At the DFT (PBEsol) level, Mn4GaAlB4 (Cmmm) shows an a of 2.882 Å, a lattice constant b of 11.01 Å, a unit-cell parameter c of 5.601 Å, a ρ of 6.719 g/cm^3 and an average nearest-neighbor distance of 1.993 Å. At the DFT (PBEsol) level, BiAlO₃ (R3̄) (at a pressure of 4.5 GPa) shows an a of 5.007 Å, a unit-cell parameter c of 17.47 Å, a ρ of 7.458 g/cm^3, an average nearest-neighbor distance of 1.932 Å and an avg. NN distance at the Bi site (6 neighbors) of 2.640 Å. Experimentally, BiAlO3 (perovskite, R3c) at ambient pressure has a density of 8.201 g/cm³ (from unit-cell volume). According to PBE+U, GdRu₄B₄ (P4₂/n) has an a of 7.471 Å and a unit-cell parameter c of 4.032 Å. According to DFT (PBE), PbGa₂O₄ (Cc) (-0.75% (001) biaxial strain) has an a of 5.302 Å, a lattice constant b of 9.458 Å, a unit-cell parameter c of 8.767 Å, a ρ of 6.203 g/cm^3, an average nearest-neighbor distance of 1.923 Å and a min. Pb–1NN distance of 2.309 Å. According to DFT (PBEsol), KCoF3 (P4/mmm) (+0.8% uniaxial strain along [110]) has an a of 4.010 Å, a unit-cell parameter c of 8.105 Å, a ρ of 3.950 g/cm^3, an average nearest-neighbor distance of 2.172 Å, a min. F–1NN distance of 2.005 Å and a distance from fluorine to the furthest atom in its first coordination sphere of 2.026 Å. When unstrained KCoF3 (cubic perovskite, Pm-3m) is measured, the density is 3.821 g/cm³ (298 K, X-ray density). At the PBE+D3(BJ) level, TaMoSSe₃ (P3m1) (-2% (0001) biaxial strain) shows an a of 3.255 Å, a unit-cell parameter c of 12.56 Å, a ρ of 7.867 g/cm^3, an average nearest-neighbor distance of 2.504 Å, a min. Ta–1NN distance of 2.444 Å and a distance from tantalum to the furthest atom in its first coordination sphere of 2.575 Å. According to DFT (PBE), ferroelectric orthorhombic zirconium oxide has an a of 5.324 Å, a lattice constant b of 5.102 Å, a unit-cell parameter c of 5.130 Å, a ρ of 5.873 g/cm^3 and an average nearest-neighbor distance of 2.077 Å. In experiments on it, a = 5.26, b = 5.068, c = 5.077 Å (diffraction, on the paper's own axes). In experiments on ZrO2 (phase not stated), the density is 5.8 g/cm³ (ceramic, 298 K). According to r2SCAN meta-GGA, In₂Al₃P₂As₃ (R3m) (at a pressure of 2 GPa) has an a of 4.039 Å, a unit-cell parameter c of 49.66 Å, a ρ of 4.241 g/cm^3, an average nearest-neighbor distance of 2.442 Å, a min. As–1NN distance of 2.419 Å and a distance from arsenic to the furthest atom in its first coordination sphere of 2.617 Å. At the DFT (PBEsol) level, Li₂MgPb (P6₃/mmc) shows an a of 4.861 Å, a unit-cell parameter c of 8.628 Å, a ρ of 4.615 g/cm^3 and an average nearest-neighbor distance of 2.833 Å. According to DFT (PBEsol), In₂Ga₃Al₃N₈ (Pm) (-1.5% (001) biaxial strain) has an a of 5.516 Å, a lattice constant b of 3.185 Å, a unit-cell parameter c of 10.69 Å, a ρ of 5.587 g/cm^3, an average nearest-neighbor distance of 1.926 Å and a min. N–1NN distance of 1.862 Å. At the rev-vdW-DF2 level, MgSn₅O₆ (P4mm) (+1.5% (001) biaxial strain) shows an a of 3.923 Å, a unit-cell parameter c of 14.16 Å, a ρ of 5.439 g/cm^3, an average nearest-neighbor distance of 2.195 Å, a min. O–1NN distance of 2.000 Å and a distance from oxygen to the furthest atom in its first coordination sphere of 2.280 Å. At the DFT (PBEsol) level, zinc germanium nitride (ZnGeN₂) (R3m) shows an a of 3.183 Å, a unit-cell parameter c of 15.76 Å, a ρ of 5.981 g/cm^3, an average nearest-neighbor distance of 1.873 Å, a min. N–1NN distance of 1.780 Å and a distance from nitrogen to the furthest atom in its first coordination sphere of 2.080 Å. At the DFT (PBE) level, LuMn₄Si₂ (P4₂/mnm) shows an a of 6.875 Å and a unit-cell parameter c of 3.906 Å. At the DFT (PBEsol) level, AlIn₅As₆ (Cm) (uniaxially strained by -2% along [010]) shows an a of 7.415 Å, a lattice constant b of 12.49 Å, a unit-cell parameter c of 7.415 Å, a ρ of 5.406 g/cm^3, an average nearest-neighbor distance of 2.551 Å and a min. As–1NN distance of 2.465 Å. According to DFT (PBE), La3Co4In4 (C2/m) has an a of 15.51 Å, a lattice constant b of 4.792 Å, a unit-cell parameter c of 6.689 Å and a β (conventional cell) of 105.3 °. At the DFT (PBEsol) level, Ti4V3MoN4 (Pmm2) (+1.5% biaxial strain in the (010) plane) shows an a of 3.986 Å, a lattice constant b of 4.160 Å, a unit-cell parameter c of 8.648 Å, a ρ of 5.747 g/cm^3, an average nearest-neighbor distance of 1.990 Å and a min. N–1NN distance of 1.947 Å. At the DFT-LDA level, KLaSn₂O₆ (P4/mmm) (+0.5% (110) biaxial strain) shows an a of 4.010 Å, a unit-cell parameter c of 8.145 Å, a ρ of 6.483 g/cm^3, an average nearest-neighbor distance of 2.168 Å, a min. K–1NN distance of 2.823 Å and a distance from potassium to the furthest atom in its first coordination sphere of 3.059 Å. According to DFT (PBE), WCrGe2Si2 (Amm2) (+2% biaxial strain in the (001) plane) has an a of 4.662 Å, a lattice constant b of 4.665 Å, a unit-cell parameter c of 7.895 Å, a ρ of 8.458 g/cm^3, an average nearest-neighbor distance of 2.588 Å and a min. W–1NN distance of 2.642 Å. According to rev-vdW-DF2, W2Mo2Se3Te5 (P3m1) (-1.6% biaxial strain in the (0001) plane) has an a of 3.392 Å, a unit-cell parameter c of 27.58 Å, a ρ of 8.668 g/cm^3, an average nearest-neighbor distance of 2.649 Å, a min. W–1NN distance of 2.716 Å and a distance from tungsten to the furthest atom in its first coordination sphere of 2.717 Å. At the DFT (PBE) level, InGaN₂ (P3m1) (at a pressure of 6 GPa) shows an a of 3.345 Å, a unit-cell parameter c of 5.492 Å, a ρ of 6.631 g/cm^3, an average nearest-neighbor distance of 1.991 Å, a min. In–1NN distance of 2.098 Å and a distance from indium to the furthest atom in its first coordination sphere of 2.163 Å. At the r2SCAN meta-GGA level, K₃TaO₈ (I4̄2m) (-1.6% (001) biaxial strain) shows an a of 6.702 Å, a unit-cell parameter c of 7.851 Å, a ρ of 4.014 g/cm^3, an average nearest-neighbor distance of 1.834 Å, a min. Ta–1NN distance of 2.003 Å and a distance from tantalum to the furthest atom in its first coordination sphere of 2.055 Å. Experimentally, unstrained K3TaO8 (I-42m) has a = 6.8 Å (powder X-ray diffraction). At the DFT (PBE) level, NiCuAl₂ (P4/mmm) (+3% (001) biaxial strain) shows an a of 3.016 Å, a unit-cell parameter c of 5.690 Å, a ρ of 5.655 g/cm^3, an average nearest-neighbor distance of 2.547 Å, a min. Al–1NN distance of 2.531 Å and a distance from aluminum to the furthest atom in its first coordination sphere of 3.016 Å. According to DFT (PBE), hexagonal zinc(II) sulfide (+1% (0001) biaxial strain) has an a of 3.885 Å, a unit-cell parameter c of 6.272 Å, a ρ of 3.948 g/cm^3, an average nearest-neighbor distance of 2.366 Å, a min. S–1NN distance of 2.366 Å and a distance from sulfur to the furthest atom in its first coordination sphere of 2.371 Å. As measured, unstrained ZnS (hexagonal, P63mc) has a = 3.823, c = 6.261 Å (299 K). As measured, unstrained ZnS (wurtzite 2H, P63mc) has a density of 4.09 g/cm³ (X-ray density). At the DFT (PBE) level, SnBi₂Te₄ (I4̄m2) (uniaxially strained by +0.5% along [001]) shows an a of 6.321 Å, a unit-cell parameter c of 12.64 Å, a ρ of 6.886 g/cm^3, an average nearest-neighbor distance of 3.153 Å, a min. Bi–1NN distance of 3.151 Å and a distance from bismuth to the furthest atom in its first coordination sphere of 3.161 Å. Experimentally, unstrained SnBi2Te4 (trigonal, R-3m) has a density of 7.49 g/cm³ (calculated from lattice parameters).